First-principles data

- ferroelectric lithium tantalate, (11-20)-oriented surface, 7.7 Å slab: DFT (PBEsol) theoretical electronic band gap 3.05 eV; vs experiment: bulk LiTaO3 (R3c): band gap 4.7 eV
- cubic scandium nitride, (110)-oriented surface, 6.4 Å slab: DFT-LDA theoretical electronic band gap 0.88 eV; vs experiment: bulk ScN (Fm-3m): band gap 0.9 eV
- In₂GaAlSb₄ [P-4m2, #115]: DFT (PBEsol) theoretical HOMO-LUMO energy gap ΔE_HL 0.101 eV
- 3R-CaGe2 [R-3m]: PET-OMat-S (machine-learned potential) mean atomic volume 24.6 A^3/atom
- ZrB₁₂ (zirconium dodecaboride) [Fm-3m, #225], (001)-oriented surface, 11.1 Å slab: DFT (PBE) (remark: doubtful: it includes the strain energy of another functional's geometry) surface energy σ 3.77 J/m²
- Cd₂PCl, (11-20) slab, ca. 9 Å thick, in the ordered crystal's own setting, outermost P sites occupied by As: HSE06@PBE CBM depth below vacuum 4.04 eV
- Ga₂Al₄PAs₅ [P3m1, #156], neutral arsenic-on-gallium antisite (AsGa) (site 1 of 2), cell size N_atoms = 36: HSE06@PBE theoretical largest gap near E_F 0.635 eV, theoretical HOMO-LUMO energy gap ΔE_HL 0.635 eV
- α-tantalum, (111)-oriented surface, 7.6 Å slab: DFT (PBE) density of states N(E) averaged over approximately E_F ± 0.2 eV 1.192 states/eV per atom
- Al₃Sb₂P [I-4m2, #119]: MACE-MPA-0+D3(BJ) (machine-learned potential) mean atomic volume 25.6 A^3/atom
- Sc₄SeS₅, neutral sulfur vacancy defect (VS) (site 1 of 5) in a sheet, cell size N_atoms = 30: hybrid DFT (HSE06) (remark: doubtful) E_vac − E_VBM 5.23 eV
- LiSr₂CoN₂ [P4₂/mnm, #136], neutral lithium-on-cobalt antisite (LiCo), cell size N_atoms = 24: DFT-LDA total magnetic moment per cell 6 μ_B, highest spin moment of any atom 1.467 μ_B
- In2GaAs3 [P3m1], (11-20) surface, 8.5 Å film: DFT (r2SCAN) surface energy σ 0.55 J/m²
- TlInAl₂Br₈ [P-1, #2], nanosheet, 1L: rev-vdW-DF2 E_vac − E_VBM 6.23 eV
- Li₃Pb [Fm-3m, #225], neutral lead vacancy defect (VPb), 32-atom cell, Pb-rich growth conditions: PET-OMAD-S (machine-learned potential) E_f 1.19 eV
- InAl₂As₂Sb [Imm2, #44]: PET-OMat-S+D3(BJ) (machine-learned potential) formation enthalpy -0.21 eV/atom
- CdHgTe₂ [Pmn2₁, #31], (100)-oriented surface, 9.2 Å slab: DFT (PBE) theoretical lowest direct band-gap energy E_dir 1.266 eV
- SiC (silicon carbide) [I-4m2, #119], boron on the carbon site (BC), +1% biaxial strain in the (001) plane, 1/27 doping: DFT (PBEsol) (remark: doubtful: the moment doesn't fit the electron count, so bands are partly filled on this k-mesh) theoretical largest gap near E_F 0.718 eV, theoretical HOMO-LUMO energy gap ΔE_HL 0.000 eV; vs experiment: undoped SiC (6H): band gap 3.02 eV (at low temperature)
- face-centered cubic gold, (001)-oriented surface, 10.3 Å slab: MACE-MPA-0 (machine-learned potential) surface energy σ 0.88 J/m²; vs experiment: Au (Fm-3m): mean surface energy 1.4 J/m² (solid-vapor)
- Ga₄Al₂P₅N [C2, #5]: DFT (PBEsol) theoretical largest gap near E_F 0.875 eV, theoretical HOMO-LUMO energy gap ΔE_HL 0.875 eV
- In₆AsP₂Sb₃ [P31m, #157], (10-10)-oriented surface, 6.7 Å slab: WC (remark: doubtful: it includes the strain energy of another functional's geometry) surface energy σ 0.45 J/m²
- GeIn₂Te₄ [R3m, #160], nanosheet, 2 layers thick: r²SCAN+rVV10 density of states N(E) averaged over approximately E_F ± 0.2 eV 0.221 states/eV per atom
- Mn₃Ge [P6₃/mmc, #194]: DFT (PBE) density of states N(E) averaged over approximately E_F ± 0.4 eV 1.047 states/eV per atom, DOS spin polarization near E_F 23.22 %, highest spin moment of any atom 1.613 μ_B; vs experiment: ordered moment 2.5 μB (for Mn, roughly, at 100 K, by neutron diffraction, on a powder)
- Pb₂GeSi₃C₃Sn₃ [Cm, #8]: SevenNet-0 (machine-learned potential) mean atomic volume 22.5 A^3/atom
- Ni₆PGaSn [P-6, #174]: DFT (r2SCAN) density of states N(E) averaged over approximately E_F ± 0.4 eV 0.300 states/eV per atom
- SnPtSe₄ [P2/m, #10], nanosheet, 2 layers thick: optB88-vdW CBM depth below vacuum 5.05 eV
- Ge2CO2 [I-4m2], neutral O vacancy, under -0.5% of biaxial strain in the (001) plane (on the ordered crystal's own axes), 25-atom cell, from the pure elements: PBE+D3(BJ) E_f 3.44 eV
- W₃Mo₂Si₁₀ [C2/m, #12], (100)-oriented surface, 8.3 Å slab: DFT (PBE) work function φ 4.51 eV
- SnBeS₂ [Cm, #8], nanosheet, 3 layers thick: HSE06@PBE (remark: doubtful) E_vac − E_VBM 6.41 eV
- Ta2W4C3N3 [Cm]: DFT (PBEsol) mean atomic volume 10.4 A^3/atom
- VNbSe₄ [P-6m2, #187], neutral niobium vacancy defect (Va_Nb), cell size N_atoms = 24: PBE+D3(BJ) density of states N(E) averaged over approximately E_F ± 0.4 eV 0.539 states/eV per atom, DOS spin polarization near E_F -14.02 %, total magnetic moment per cell 3.127 μ_B, highest spin moment of any atom 0.814 μ_B
- TiSnTe4 [P3m1], Ga substituting for Sn, 1 in 4: SevenNet-l3i5 (machine-learned potential) (remark: doubtful: it includes the strain energy of another functional's geometry) ΔE_sub -0.10 eV
- NbMoReS₆ [Cm, #8]: r²SCAN+D3(BJ)-ATM lowest optical phonon frequency at Γ (imaginary shown as negative) 118.2 cm^-1